Computed values

1. Mg4In3 (space group Immm): r²SCAN bulk modulus B_0 46 GPa
2. Pb2Y (space group No. 63): r2SCAN, for the best-conducting or the mean polarisation lowest plasmon energy for the electric field along the most conductive direction or averaged over directions 13.41 eV
3. (213)-oriented As3In4Te surface (space group No. 121): r2SCAN+rVV10 γ_surf 0.47 J/m2
4. beta-Ca2SiO4 (space group P21/c): Boltzmann equation in r2SCAN relative coherence contribution to the lattice thermal conductivity at 300 K (BTE, r2SCAN) 23.73 %, lattice thermal conductivity anisotropy κ_max/κ_min at 300 K (r2SCAN) 1.32, κ_lat along the lowest-conductivity axis (T = 300 K, r²SCAN) 2.58 W/mK, mean relative phonon linewidth at 300 K (r2SCAN) 2.7 %, average lattice thermal conductivity at 300 K from the Boltzmann transport equation with r2SCAN 2.88 W/mK
5. ScFeCo2 (space group R-3m): r²SCAN shear elastic modulus 56 GPa, modulus of elasticity 149 GPa
6. Ho6Se4Zn (space group No. 63): r2SCAN+rVV10 crystallographic density D_x 8.54 g/cm³, energy above the lowest-energy combination of other phases 30 meV atom⁻¹, density of states at the Fermi level 0.65 per eV per atom
7. Bi2NiO6 (space group No. 136): Boltzmann equation in the hybrid HSE06 HSE06 coherence fraction κ_C/(κ_P + κ_C) at 300 K 2.32 %, mean fractional phonon linewidth ⟨Γ/ω⟩ at T = 300 K from HSE06 1.2 %
8. Sb2OSe2 (space group P4/nmm): HSE06+D3 calculated minimum vertical gap between the valence and conduction bands 0.06 eV, crystallographic density D_x 6.62 g/cm³, energy above the lowest-energy combination of other phases 89 meV atom⁻¹
9. Bi3SbTe2 (space group C2/c), (130) surface: r2SCAN+rVV10 WF 4.19 eV
10. BaMnO6Te (space group No. 149): r²SCAN ΔE_f -2.06 eV atom⁻¹
11. ScAl(BO3)2 (space group R-3): Boltzmann equation in r2SCAN relative coherence contribution to the lattice thermal conductivity at 300 K (BTE, r2SCAN) 1.79 %, κ_L anisotropy (max/min) at 300 K from the r²SCAN phonon BTE 1.15, lattice thermal conductivity along the least conductive direction at 300 K (BTE, r2SCAN) 19.77 W/mK, average relative linewidth ⟨Γ/ω⟩ at 300 K from the r2SCAN phonon Boltzmann equation 0.84 %, mean phonon thermal conductivity at 300 K calculated with the r2SCAN functional 21.8 W/mK
12. KIn4 (space group I4/mmm): r2SCAN+rVV10 transport spin polarization (negative if minority spins dominate) 0.00 %, rms Fermi velocity 10.04 10⁵ m/s, lowest Drude plasma frequency in any crystal direction 2.69 eV, electron mean free path–resistivity product λρ_0 24.1 10⁻¹⁶ Ω m², ρ_0λ along the optimal transport axis 18.4 10⁻¹⁶ Ω m², (ρλ)_max (worst axis) 65.2 10⁻¹⁶ Ω m²
13. PdCrTiO6 (space group P42nm): r²SCAN (remark: the magnetic order is undecided) maximum atomic magnetic moment μ_max 1.63 μB, magnetization 0.00 T, ferromagnetic stabilization energy relative to the lowest competing magnetic order -5 meV per magnetic atom
14. Pd7Te (space group No. 225): r²SCAN spectral width of the hyperbolic region 0.00 eV, C* (CIE L*C*h) 7.2, L* 85, a* value -2, b* value 7, smallest eigenvalue of the plasma frequency tensor 2.72 eV
15. Ta8W (space group No. 139): the bands' velocities (r2SCAN, with PBEsol's spin-orbit correction) Drude plasma energy at the r2SCAN level, with any correction for the spin-orbit interaction 6.63 eV
16. aluminum antimonide: HSEsol cell volume per atom 28.8 Å³ per atom; vs experiment: volume 28.86 Å³/atom (diffraction)